Computed values

| formula | symmetry | theory | D_calc [g/cm3] | avg. NN distance rNN [Å] | a [Å] | b lattice parameter [Å] | c [Å] | ⟨d⟩ from the In site to its 6 NNs [Å] | measured |
|---|---|---|---|---|---|---|---|---|---|
| orthorhombic HInO2 | Pmn2_1 | DFT (PBE) | 5.889 | 1.447 | 3.336 | 4.651 | 5.373 | 2.219 | density 6.25 g/cm³ (X-ray density), a = 3.27, b = 4.56, c = 5.26 Å (diffraction, on the paper's own axes) |